Compound	Symmetry	Case	Method	Average volume per atom [Å3/atom]	experiment
ordered SeBr1.5Cl0.5	R3, No. 146	-	r2SCAN+D4	31.8	-
Bi3CoOs3O13	Cm, No. 8	-	DFT-r2SCAN	13.0	-
SrLuCuTe3	Cmcm, No. 63	-	DFT-r2SCAN	29.2	-
sodium bismuth sulfide (NaBiS2)	C2/c, No. 15	spin-restricted	DFT-PBE	24.6	-
KCr5S8	C2/m	-	DFT-PBE	18.2	volume = 18.20 Å³/atom (diffraction)
Cs2Si2S5	I-42m, No. 121	-	r2SCAN+rVV10	30.4	-
Mn2ScTaO6	R3, No. 146	-	DFT-r2SCAN	11.5	-
TlGeBr3	Pnma	-	r2SCAN+rVV10	30.7	-
Li7N2Cl	P-3m1	-	DFT-HSE06	10.7	-
Ti2NiAs	R3m, No. 160	-	DFT-PBE	16.0	-
Sr2LaBiO6	P21, No. 4	-	DFT-PBE	16.2	-
ordered Cs1.5Rb0.5CrO4	P-3m1, No. 164	-	DFT-r2SCAN	21.1	-
Th4Ni3Pt	Amm2	-	DFT-r2SCAN	22.5	-
LiBaNi4As3	Cmcm, No. 63	spin-restricted	DFT-r2SCAN	15.9	-
NiMo2O7	P63/mmc, No. 194	-	r2SCAN+U	20.4	-
SrAl2Si2	I4/mmm, No. 139	-	DFT-r2SCAN	21.3	-
potassium astatide (KAt)	Pm-3m, No. 221	-	r2SCAN+rVV10	41.3	-
PbCrO3	Fd-3m, No. 227	-	DFT-r2SCAN	12.4	-
zirconium tetrafluoride (ZrF4)	Im-3m, No. 229	-	DFT-PBE	20.0	ZrF4 (P42/m): volume = 12.04 Å³/atom (293 K, diffraction)
MnPdF5	C2/c	-	r2SCAN+U	13.2	-
Os7Ir5	R-3, No. 148	-	DFT-r2SCAN	14.1	-
Ba2HgO2I2	C2/m	-	DFT (LDA)	26.9	-
Sc3NiSi3	C2/m	-	DFT-PBE	16.8	-
vacancy-ordered double perovskite cesium tellurium iodide	-	-	r2SCANh	46.5	-